Crystal & Space group & System & Functional & Remark & Result & experiment \\
\hline
GaIn2N3 & P3m1, trigonal & - & DFT-PBEsol & - & formation energy -0.12 eV/atom & - \\
Cl6Re & R-3, rhombohedral & - & WC & - & net magnetic moment 0.14 μB/atom & - \\
zincblende BP & - & - & DFT (LDA) & - & computed smallest direct gap 3.423 eV & BP (F-43m): smallest direct gap = 4.25 eV (film, photo- and electroreflectance) \\
BiFe2O6Sb & Cm, monoclinic & - & PET-OMat-S (machine-learned potential) & - & lowest optical phonon at the zone centre (negative if imaginary) 29.32 cm⁻¹ & - \\
ReMn3Ru2Si3 & Amm2 & - & DFT-PBE & - & formation energy -0.33 eV/atom & - \\
Ni5PtSi3 & Amm2, orthorhombic & (001) in-plane biaxial strain of -2.4% & PET-OMat-S (machine-learned potential) & doubtful: it relaxed to a cell whose proportions differ from the given one's by over 8% & energy relative to the unstrained cell 9.873 meV/atom; mean in-plane stress, positive in tension -4.987 GPa & - \\
Ta2O5 & Cmmm & - & DFT-PBEsol & - & computed smallest direct gap 2.732 eV & Ta2O5 (Amm2): band gap = 4.0 eV (powder, diffuse reflectance) \\
CdMgBr2I2 & Pmm2 & - & PBE+D3(BJ)+SOC & - & volume 35.5 Å³/atom & - \\
Al5Cu3Pt2 & P4/mmm, tetragonal & (001) in-plane biaxial strain of +1.5% & DFT-PBE & doubtful & density of states within about 0.2 eV of the Fermi level 0.325 states/eV per atom; energy relative to the unstrained cell 1.658 meV/atom & - \\
ordered PdTe0.5Se1.5 & P21, monoclinic & uniaxial strain ∥ [001]: -0.5% & DFT-PBEsol & - & density of states within about 0.4 eV of the Fermi level 0.562 states/eV per atom; energy relative to the unstrained cell 0.105 meV/atom; uniaxial stress, positive in tension -0.325 GPa & - \\
Al3Ga2InN6 & Pm, monoclinic & - & HSE06@PBE & - & computed band gap 3.08 eV & - \\
InCuSn & I4/mmm & on the lattice of AgCuSn & DFT (LDA) & - & density of states within about 0.2 eV of the Fermi level 0.340 states/eV per atom & - \\
Re3Se2Te6W & P3m1, trigonal & - & optB88-vdW & - & net magnetic moment 0.12 μB/atom & - \\
H2Na2OSe & Pm, monoclinic & P = 8 GPa & PBE+D3(BJ) & - & hole mass (harmonic mean over directions) 0.731 m_e & - \\
Al3Ga3P5Sb & P3m1, trigonal & in the Ga3Al3As5Sb lattice & DFT-PBE & - & mean distance to the nearest neighbour 2.489 Å; mean distance from the P site to its 4 nearest neighbours 2.494 Å & - \\
CeCo4Si4Y & C2/m, monoclinic & (001) in-plane biaxial strain of -2% & DFT-PBE & - & volume 14.6 Å³/atom & - \\
HgPb3STe3 & Pmm2, orthorhombic & - & DFT (LDA) & - & bulk modulus 41 GPa & - \\
ordered Mg0.375Zn0.625O & P3m1, trigonal & - & DFT-PBEsol & - & lattice constant a 3.255 Å; lattice constant c 20.60 Å; density 4.635 g/cm³; mean distance to the nearest neighbour 1.970 Å; shortest distance from O to its first shell of neighbours 1.962 Å; longest distance from O to its first shell of neighbours 1.989 Å & - \\
Fe2Ni5Pt & Pmmm, orthorhombic & - & EAM (force field) & - & shear modulus (Hill average) 63.24 GPa; Young's modulus (Hill average) 169.3 GPa; Poisson's ratio (Hill average) 0.339; longitudinal speed of sound in a polycrystal 4.847 km/s; transverse speed of sound in a polycrystal 2.394 km/s; elastic Debye temperature 356.7 K & - \\
MoReS4 & P-6m2, hexagonal & - & rev-vdW-DF2 & - & lattice constant a 3.175 Å; lattice constant c 12.15 Å; density 6.426 g/cm³; mean distance to the nearest neighbour 2.408 Å & - \\
CSi2 & C2/m, monoclinic & - & DFT (LDA) & - & density of states within about 0.2 eV of the Fermi level 0.187 states/eV per atom & - \\
CSiSnV & P3m1, trigonal & - & DFT-PBEsol & - & density of states within about 0.2 eV of the Fermi level 0.540 states/eV per atom; mean Fermi velocity 2.461 10⁵ m/s; spin polarisation near the Fermi level 48.44 %; largest spin moment on one atom 2.212 μB & - \\
HfZrO4 & P-4m2 & - & HSE06@PBE & - & computed smallest direct gap 6.457 eV & - \\
SSeW & P-6m2, hexagonal & - & vdW-DF-C09 & - & computed band gap 0.84 eV & SSeW (P3m1): optical gap = 1.9 eV (film, 1 layer, 0 K, photoluminescence) \\
HfO2 & P42/nmc & -1.5% biaxial strain in the (001) plane, other dimensions held & DFT-PBEsol & - & static dielectric constant 37.4 & unstrained HfO2 (phase not stated): static permittivity = 21 (approximate value) \\
BaO2STi & Pmm2, orthorhombic & (010) in-plane biaxial strain of -2.4% & DFT-PBEsol & - & energy relative to the unstrained cell 13.21 meV/atom; mean in-plane stress, positive in tension -5.353 GPa & - \\
AgBiCrMoO8 & I-4, tetragonal & (110) in-plane biaxial strain of -3% & DFT-PBE & - & volume 13.3 Å³/atom & - \\
Pb2HfSnO6 & P4/m & - & DFT-PBEsol & - & lattice constant a 5.716 Å; lattice constant c 4.161 Å; density 9.862 g/cm³; mean distance to the nearest neighbour 2.175 Å & - \\
Mo2W5 & Fmmm, orthorhombic & uniaxial strain ∥ [010]: +2.4% & MACE-MPA-0 (machine-learned potential) & - & energy relative to the unstrained cell 9.977 meV/atom; uniaxial stress, positive in tension 8.265 GPa & - \\
Mg3SeTe2 & Imm2 & +1.5% uniaxial strain along [100] & DFT-PBEsol & - & static dielectric constant 7.9 & - \\
cubic perovskite O3PbZr & - & - & DFT-r2SCAN & - & computed smallest direct gap 2.884 eV & - \\
Ge4PbSi7 & Cm, monoclinic & - & DFT-r2SCAN & - & shear modulus (Hill average) 54.72 GPa; Young's modulus (Hill average) 133.2 GPa; Poisson's ratio (Hill average) 0.217; longitudinal speed of sound in a polycrystal 5.930 km/s; transverse speed of sound in a polycrystal 3.564 km/s; elastic Debye temperature 416.9 K & - \\